Simulation summary

tetragonal Zr2WSi2(221) surface (No. 127) by r2SCAN => surface energy σ 2.34 J/m²
orthorhombic SmTmO3 (No. 62) by PBE0 (remark: 4f levels left out) => theoretical electronic band gap 7.06 eV
cubic CuBC4N4 (copper(I) tetracyanoborate) (No. 215) by r2SCAN, static, by perturbation theory => maximum static SHG coefficient for parallel polarizations 23.61 pm/V, powder-averaged static SHG coefficient 17.28 pm/V
monoclinic YCu2O4 (No. 15) by Boltzmann equation in the hybrid HSE06 (remark: without scattering by spins) => max-to-min anisotropy ratio of the phonon thermal conductivity at 300 K from HSE06 BTE calculations 1.17, lattice thermal conductivity along the least conductive direction at 300 K (BTE, HSE06) 15.12 W m-1 K-1, HSE06 lattice thermal conductivity κ_lat at 300 K, averaged over x, y and z 16.83 W m-1 K-1
NaFeO2 (P41212) by r2SCAN+U with independent particles and r2SCAN+U's gap, at long wavelengths => zero-frequency birefringence at the independent-particle level 0.023, index of refraction n(λ → ∞) at the independent-particle level 1.91
cubic NpPd7 (No. 225) by PBEsol, Reuss's bound at 300 K => Reuss-averaged bulk modulus at 300 K (PBEsol) 174.8 GPa
orthorhombic NaSrVF6 (No. 19) by r2SCAN+U, with HSE06's ε∞ => highest Γ-point phonon frequency including LO–TO splitting 608 1/cm
rhombohedral Pd4Zn (No. 166) by r2SCAN => incompressibility 171 GPa
orthorhombic KCuZrS3 (No. 63) by HSE06, on the structure from r2SCAN, of the electrons alone, at long wavelengths => optical birefringence from the HSE06 hybrid functional 0.721, n_HSE06 2.508
tetragonal Zn2SnS4 (No. 121) by r2SCAN => κ_ph,a (300 K, r2SCAN BTE) 8.46 W m-1 K-1, κ_lat,b (300 K, BTE, r2SCAN) 8.46 W m-1 K-1, lattice thermal conductivity along [001] at 300 K obtained by solving the BTE with r2SCAN force constants 13.08 W m-1 K-1, phonon mean free path at 50% cumulative lattice thermal conductivity at 300 K (BTE, r2SCAN) 145.7 nm, isotopically pure average lattice thermal conductivity at 300 K (r2SCAN, BTE) 10.36 W m-1 K-1, proportion of heat-carrying phonon scattering due to four-phonon interactions in an r2SCAN BTE calculation at 300 K 9.6 %
brannerite-type ZnV2O6 (C2/m) by r2SCAN+U => volume 11.1 Å³/atom; vs observed: ZnV2O6 (C2): volume 11.07 Å³/atom (diffraction)
tetragonal Y3Mg2Os (No. 123) by r2SCAN => G-modulus 31 GPa, elastic modulus 79 GPa
tetragonal Ag2GaAlTe4 (No. 82) by r2SCAN => volume 30.7 Å³/atom
trigonal Cs3LaSb2O6 (No. 164) by Boltzmann equation in r2SCAN+rVV10 => coherence fraction κ_C/(κ_P + κ_C) at 300 K in vdW-corrected r2SCAN 6.64 %, κ_ph anisotropy ratio (max/min, 300 K, r2SCAN-BTE) 2.01, r2SCAN BTE phonon thermal conductivity κ_ph in the direction of poorest heat conduction at 300 K 1.20 W m-1 K-1, mean fractional phonon linewidth ⟨Γ/ω⟩ at T = 300 K from vdW-corrected r²SCAN 2.5 %, BTE-calculated mean phonon thermal conductivity κ_ph at 300 K using the r²SCAN functional 2.01 W m-1 K-1
hexagonal ThAl3(20-21) surface (No. 194) by r2SCAN => vacuum work function 4.01 eV
rhombohedral MnNbCl6 (No. 148) by r2SCAN+U => net spin moment 0.00 μB per atom